[r²SCANh] NiGa2O4 in P4122: computed band-gap energy = 3.32 eV; vs measured: NiGa2O4 (alloy, Fd-3m): band gap = 3.8 eV (film, spectroscopic ellipsometry)